Computed values

optB88-vdW predicts that N substituting for O (next to 2 Hf) in HfZrO4 (P-4m2) (1 in 16) (remark: doubtful: it includes the strain energy of another functional's geometry) has a substitution energy of 5.32 eV.

BLYP gives TiMg7 (P-6m2) a density of states within about 0.4 eV of the Fermi level of 0.708 states/eV per atom, a spin polarisation near the Fermi level of 11.87 % and a largest spin moment on one atom of 1.324 μB.

PBEsol gives the (311) surface of fcc rhodium (4.6 Å slab) a mean distance to the nearest neighbour of 2.487 Å, a distance between the film's outermost nuclei of 2.902 Å and a shortest distance between two atoms of 2.487 Å.

PBE predicts that HfSn3O8 (I-42m) has a calculated band gap of 1.62 eV.

HSE06@PBE gives the (001) surface of CaWO4 (I41/a) (8.6 Å film) an electron affinity of 3.04 eV.

optB88-vdW gives the (11-20) surface of Ti2Hf2CN3 (R-3m) (4.7 Å slab) (remark: doubtful: it includes the strain energy of another functional's geometry) a surface energy of 3.34 J/m².

PBEsol predicts that a Ta-for-Cr substitution (Ta_Cr) in Cr2Rb3Cl9 (P6_3/mmc) (1 of 4 replaced) (remark: doubtful) has a substitution energy of 0.03 eV.

MS2 gives an isolated sheet of InSbSTe2 (R3m) (1L nanosheet) (remark: doubtful: it includes the strain energy of another functional's geometry) a formation energy of -0.19 eV per atom.

PBEsol gives neutral antisite In on the Te sublattice (In_Te) (next to 3 Ga) in a sheet of ordered In0.5Ga0.5Te (periodic cell with 36 atoms) (remark: doubtful) a work function of 4.68 eV.

WC predicts that a thin (010)-oriented layer of lanthanum borate (LaBO3) (t ≈ 8 Å, outermost O atoms replaced with Se) has an electron affinity of 3.31 eV.

LDA gives the (100) surface of platinum dibismuthide (PtBi2) (I4/mmm) (6.8 Å slab) (remark: doubtful: it includes the strain energy of another functional's geometry) a surface energy of 0.76 J/m².

LDA gives the (001) surface of sodium antimonite (NaSbO2) (C2/c) (8.7 Å slab) an ionization potential of 4.80 eV.

r2SCAN predicts that SnCdSb2 (R3m) has a density of states within about 0.4 eV of the Fermi level of 0.195 states/eV per atom.

PBEsol gives Ni2CaSi (P6_3/mmc) a lattice constant a of 3.946 Å, a lattice constant c of 9.726 Å, a density of 4.699 g/cm³, a mean distance to the nearest neighbour of 2.441 Å and a shortest distance between two atoms of 2.312 Å. When it is measured, a = 4.004, c = 9.886 Å.

r2SCAN+D3(BJ) gives Bi3SbS2Te4 (Cm) a lattice constant a of 20.27 Å, a lattice constant b of 4.242 Å, a lattice constant c of 7.344 Å, a density of 7.019 g/cm³, a mean distance to the nearest neighbour of 2.935 Å and a β of the conventional cell of 97.44 °.

MACE-MPA-0 (machine-learned potential) gives ordered Ba1.5Ca0.5ZnN2 (Amm2) a formation energy of -0.48 eV per atom.

r2SCAN predicts that the neutral Pd vacancy (V_Pd) in NiAs-type palladium antimonide (periodic cell with 32 atoms) has a density of states within about 0.4 eV of the Fermi level of 0.428 states/eV per atom.

PBEsol predicts that the (11-20) surface of CuZnO2 (P3m1) (6.4 Å film) has a work function of 5.73 eV.

PBE predicts that the (010) surface of ordered WGe0.5Si1.5 (Amm2) (9.2 Å slab) (remark: doubtful) has a density of states within about 0.2 eV of the Fermi level of 0.505 states/eV per atom.

r2SCAN+rVV10 predicts that FeAl2Co3 (P-3m1) has a net magnetic moment of 0.86 μB per atom.

EAM (force field) predicts that AgAl (I41/amd) has a volume of 16.8 Å³ per atom. When AgAl (R-3m) is measured, the volume is 17.18 Å³/atom (diffraction).

PET-OMAD-S (machine-learned potential) gives the (311) surface of bcc niobium (5.5 Å slab) a surface energy of 2.55 J/m². Experimentally, Nb (Im-3m) has a mean surface energy of 2.1 J/m² (high temperature, near melting point).

PBEsol gives a neutral Ge-on-Si antisite (site 2 of 10) in Ge2Si5 (Cm) (42-atom cell, Si-rich) (remark: doubtful) a formation energy of -0.01 eV.

PBEsol predicts that Mg substituting for Hg (site 2 of 2) in CdHg3Se4 (P-42m) (under -0.5% of biaxial strain in the (001) plane, 1 in 12) has a lattice constant a of 6.102 Å, a lattice constant c of 6.143 Å, a mean distance from the doped site to its 4 nearest neighbours of 2.583 Å and a change in volume per atom of -0.571 %.